DFT results

Calculations on Ga2Pt4Ca(110) [I4/mmm] with DFT (r2SCAN) yield an E_surf of 1.0 J/m^2. Calculations on the (301) surface of PbSe2 [I4/mcm] with r2SCAN+rVV10 yield an E_surf of 0.5 J/m^2. Calculations on a P substitutional on S in Cd2HgS3 [Cc] with r2SCAN+rVV10, against HSE06's band edges yield a donor transition level below the conduction band minimum of 0.95 eV, an acceptor level above the VBM of 0.58 eV and a deepest defect transition level, from the nearer of the VBM and CBM of 0.58 eV. With hybrid DFT (HSE06), we obtain for ZrNa4S4 [P42/nmc] a theoretical energy band gap of 3.8 eV. Calculations on Cd2Mn3O8 [C2/m] with r2SCAN+U yield a formation enthalpy of -1.8 eV atom⁻¹. Calculations on Li3AlH6 [R-3] with derived from HSE06, and from the study of self-trapping (r2SCAN, with the carrier's self-interaction removed), with any spin-orbit correction yield a theoretical bandgap with any SOC correction, minus the depth of the hole polaron level of 3.80 eV. Calculations on Ga3Os [P42/mnm] with DFT (r2SCAN) yield a formation enthalpy of -0.3 eV atom⁻¹. Measurements on it find a formation enthalpy of -110 kJ/mol (298 K, direct synthesis calorimetry). With DFT (r2SCAN), we obtain for WNb4Si3(112) [I4/mcm] an E_surf of 2.6 J/m^2. With DFT (PBEsol), we obtain for HgAu7 [Fm-3m] a G-modulus of 17 GPa and a Young's modulus of elasticity of 49 GPa. Calculations on IrFe3 [P63/mmc] with DFT (r2SCAN) yield an average formation energy E_f for a vacancy set of 2.01 eV. With r2SCAN+U, we obtain for MnHgTeO6 [P312] a site magnetic moment (max.) of 2.63 Bohr magnetons, a μ_0M_s of 0.31 T and a lowest energy among non-FM spin configurations, referenced to FM of 1 meV per magnetic atom. Calculations on Zr2Se3(10-1) [C2/m] with RPBE yield a DFT-RPBE adsorption energy E_ads of H of 0.40 eV, an OH adsorption energy using the revised PBE functional of Hammer, Hansen and Nørskov of -0.90 eV and a difference in adsorption energy (H minus OH) calculated with the RPBE functional of 1.30 eV.